Calculated properties

DFT-PBEsol predicts that anatase titanium dioxide (I41/amd) ((110) biaxial strain, ε = +0.5%) has a volume of 11.4 Å³ per atom. In the lab, unstrained TiO2 (I41/amd) shows a volume of 11.36 Å³/atom (diffraction).
MACE-MPA-0 (machine-learned potential) gives barium disilicide (P6/mmm) (+1% axial strain in the [1-100] direction) a volume of 25.7 Å³ per atom. When unstrained BaSi2 (P6/mmm) is measured, the volume is 26.87 Å³/atom (diffraction).
MACE-MPA-0 (machine-learned potential) gives Hf3TiN4 (Cmmm) (-1% biaxial strain in the (100) plane) a volume of 11.1 Å³ per atom.
DFT-PBE predicts that SrBaOS (R3m) has a volume of 24.9 Å³ per atom.
MACE-MPA-0+D3(BJ) (machine-learned potential) gives Al3Ga2P2As3 (R3m) a volume of 21.7 Å³ per atom.
DFT-r2SCAN predicts that Ni2Ir3Ag (P3m1) has a volume of 13.7 Å³ per atom.
SCAN gives Hg5SSe4 (R3m) a volume of 28.4 Å³ per atom.
r²SCAN+D3(BJ) predicts that Cu2AuIn (F-43m) has a volume of 15.3 Å³ per atom.
PET-MAD-S 1.6 (machine-learned potential) gives AuNiPdSn (P3m1) (-2.4% biaxial strain in the (11-20) plane) a volume of 17.9 Å³ per atom.
PET-MAD-S 1.6+D3(BJ) (machine-learned potential) gives rhombohedral LaGaO3 ((0001) biaxial strain, ε = +2.4%) a volume of 12.0 Å³ per atom. When unstrained LaGaO3 (R-3c) is measured, the volume is 11.91 Å³/atom (diffraction).
revPBE predicts that L12 FeNi3 (Pm-3m) has a volume of 11.3 Å³ per atom. Experimentally, it has a volume of 11.14 Å³/atom (diffraction).
MACE-MPA-0 (machine-learned potential) gives ZnSnSSe (R3m) (remark: doubtful: it relaxed to a cell whose proportions differ from the given one's by over 8%) a volume of 30.6 Å³ per atom.
PW91 predicts that Sn3Ge (P-4m2) ((001) biaxial strain, ε = -2.4%) has a volume of 32.6 Å³ per atom.
PET-MAD-S 1.6 (machine-learned potential) predicts that InAgSTe (I212121) has a volume of 28.8 Å³ per atom.
rev-vdW-DF2 gives ilmenite CdSnO3 (R-3) a volume of 13.3 Å³ per atom.
CHGNet 0.3.0 (machine-learned potential) predicts that Ni3Na2SbO8 (R-3m) has a volume of 11.8 Å³ per atom.
rev-vdW-DF2 predicts that CuGeAl2Se5 (P3m1) has a volume of 20.5 Å³ per atom.
DFT-PBEsol predicts that AgCl (F-43m) has a volume of 25.5 Å³ per atom. In experiments on AgCl (Fm-3m), the volume is 21.33 Å³/atom (diffraction).
PET-OMat-S (machine-learned potential) predicts that L10 FeNi (P4/mmm) ((001) biaxial strain, ε = +0.75%) has a volume of 11.3 Å³ per atom. In the lab, unstrained FeNi (P4/mmm) shows a volume of 11.49 Å³/atom (diffraction).
PET-OMat-S (machine-learned potential) gives wurtzite-derived magnesium germanium nitride (+3% axial strain in the [010] direction) a volume of 12.2 Å³ per atom.
EAM (force field) gives NiCo5Fe4 (Cmmm) a volume of 11.3 Å³ per atom.
PET-OMat-S (machine-learned potential) predicts that Al2CoRu (Fm-3m) (-0.8% axial strain in the [111] direction) has a volume of 12.6 Å³ per atom.
SevenNet-l3i5 (machine-learned potential) gives W3Nb3C5 (Cm) ((001) biaxial strain, ε = -0.8%) a volume of 11.7 Å³ per atom.
DFT (LDA) gives 1T-molybdenum diselenide a volume of 19.6 Å³ per atom.
MACE-MPA-0 (machine-learned potential) gives manganese diselenide (Pa-3) (remark: not the ground state) a volume of 18.9 Å³ per atom.
PW91 gives WC-type hafnium nitride a volume of 12.1 Å³ per atom. Experiment gives HfN (Fm-3m) a volume of 11.53 Å³/atom (diffraction).
MEAM (force field) predicts that 6H-SiC (P63mc) (+1% uniaxial strain along [11-20]) has a volume of 10.4 Å³ per atom. Experimentally, unstrained SiC (6-layer polytype, P63mc) has a volume of 10.36 Å³/atom (diffraction).
DFT-PBE gives Al3Rh (Pm-3m) a volume of 14.5 Å³ per atom.
Stillinger-Weber (force field) predicts that CdZn2S3 (R3) (+1% biaxial strain in the (0001) plane) has a volume of 21.7 Å³ per atom.
DFT-PBEsol predicts that CrVMgO4 (Imma) has a volume of 10.3 Å³ per atom.
DFT-PBE predicts that Ti2LaLiO6 (I-42m) (external pressure of 3 GPa) has a volume of 11.3 Å³ per atom.
DFT-PBEsol gives ZnCdO2 (P3m1) a volume of 13.9 Å³ per atom.